crystal & symmetry & measured & functional & incompressibility [GPa] \\
\hline
rhombohedral MgNNa & R3m, rhombohedral & - & r2SCAN+rVV10 & 57 \\
rhombohedral Cu2LiPd2 & R-3m, rhombohedral & - & r2SCAN & 132 \\
cubic Ag6Br8Pb & Fm-3m, cubic & - & r2SCAN+rVV10 & 41 \\
rhombohedral Cu3LiRe6S8Te3 & R-3c, rhombohedral & - & r2SCAN & 43 \\
hexagonal AgZn3 & P63/mmc, hexagonal & - & r2SCAN & 103 \\
triclinic Cu2HfZr & P1, triclinic & - & r2SCAN & 132 \\
orthorhombic GeMn3 & Cmcm, orthorhombic & GeMn3 (hexagonal kagome, antiferromagnetic, P63/mmc): bulk modulus 65.9 GPa (single crystal, 300 K, resonant ultrasound spectroscopy) & r2SCAN & 74 \\
trigonal CsLuO8W2 & P-3m1, trigonal & - & r2SCAN & 26 \\
orthorhombic BMoO3 & Cmcm, orthorhombic & - & r2SCAN+U & 167 \\
monoclinic C2Mo5 & C2/c, monoclinic & - & r2SCAN & 298 \\
tetragonal Bi2HfNb & P4/nmm, tetragonal & - & r2SCAN+D4 & 45 \\
AcCrO4 & P21/c & - & r2SCAN+U & 99 \\